{"compound": "monoclinic TaNbVO6", "space_group": "Cm", "method": "GGA-PBEsol", "volume [Å³ per atom]": 12.1}
{"compound": "Mn2FePtNi4Pd4", "space_group": "P1", "method": "r²SCAN", "volume [Å³ per atom]": 13.2}
{"compound": "monoclinic MoBr4", "space_group": "C2/m", "method": "r²SCAN+rVV10", "volume [Å³ per atom]": 27.2}
{"compound": "A15 Cr3Ir", "method": "r²SCAN", "volume [Å³ per atom]": 12.2, "expt.": "volume 12.71 Å³/atom (diffraction)"}